Formula & Space group & Case & Method & Result & experiment \\
\hline
rhombohedral ordered CdS0.5Se0.5 & R-3m & - & DFT (PBE) & ρ 6.275 g/cm³; ⟨dNN⟩ 2.794 Å; cell length a 3.973 Å; lattice constant c 19.51 Å; average of the 6 shortest interatomic distances from the Cd site 2.812 Å & - \\
cubic LuYOsAu intermetallic & F-43m & - & DFT (PBEsol) & ρ 13.64 g/cm³; ⟨dNN⟩ 2.953 Å; cell length a 6.819 Å; average of the 8 shortest interatomic distances from the Au site 2.953 Å & - \\
orthorhombic Sc3NiC4 (scandium nickel carbide) & Immm & - & DFT (PBEsol) & ρ 4.624 g/cm³; ⟨dNN⟩ 1.862 Å; cell length a 3.413 Å; b-axis lattice constant 4.326 Å; lattice constant c 11.75 Å; average of the 4 shortest interatomic distances from the Ni site 2.039 Å & a = 3.411, b = 4.391, c = 11.923 Å (single crystal, single-crystal X-ray diffraction, on the paper's own axes) \\
pyrite-type PdSb2 & - & [110] axis strained uniaxially by -2% & DFT (PBEsol) & ρ 8.654 g/cm³; ⟨dNN⟩ 2.662 Å; minimum first-shell coordination distance d_min of Pd 2.652 Å; maximum distance from Pd to its first-shell neighbors 2.689 Å; mean transverse strain ε_trans 0.794 % & unstrained PdSb2 (pyrite, Pa-3): density = 8.625 g/cm³ (298 K) \\
cubic Nb2Cd3P4 (niobium cadmium phosphide) & P-43m & - & DFT (r2SCAN) & ρ 5.397 g/cm³; ⟨dNN⟩ 2.510 Å; cell length a 5.839 Å; average of the 5 shortest interatomic distances from the P site 2.540 Å & - \\
monoclinic ordered Mg0.75Hg0.25O & P2/m & - & DFT (PBE) & ρ 6.281 g/cm³; ⟨dNN⟩ 2.179 Å; cell length a 5.467 Å; b-axis lattice constant 3.135 Å; lattice constant c 10.57 Å; cell angle beta (conventional cell) 99.94 deg & - \\
tetragonal Ba2TiSnO6 (barium titanium tin oxide) & P4/mmm & - & DFT (PBEsol) & ρ 6.659 g/cm³; ⟨dNN⟩ 2.166 Å; cell length a 4.068 Å; lattice constant c 8.098 Å; average of the 6 shortest interatomic distances from the Ti site 2.005 Å & - \\
rhombohedral CNbSiV & R3m & - & DFT (PBEsol) & ρ 6.032 g/cm³; ⟨dNN⟩ 2.208 Å; cell length a 3.008 Å; lattice constant c 19.38 Å; average of the 3 shortest interatomic distances from the V site 2.013 Å & - \\